Calculated properties

According to DFT-PBEsol, CoMnVS4 (Cm) (spins parallel) has a volume of 13 Å³ per atom.

According to DFT-r2SCAN, the lanthanum scandium aluminum oxide La2ScAlO6 (R-3, No. 148) has an onset of strong absorption (10 per μm) of 5.186 eV, a reflectance at 589 nm of 13.75 %, a refractive index at 589 nm of 2.178, an extinction coefficient at 589 nm of 0.000, a refractive index at 193 nm of 2.467 and an extinction coefficient at 193 nm of 0.972.

At the CHGNet 0.3.0 (machine-learned potential) level, D019 GaFe3 (uniaxially strained by +1% along [0001]) shows a volume of 12 Å³ per atom. When unstrained GaFe3 (Pm-3m) is measured, the volume is 12.67 Å³/atom (diffraction).

According to DFT (LDA), the Mg-Ti-Ag compound MgTiAg4 (Cmmm, No. 65) has a density of states within about 0.2 eV of the Fermi level of 0.504 states/eV per atom.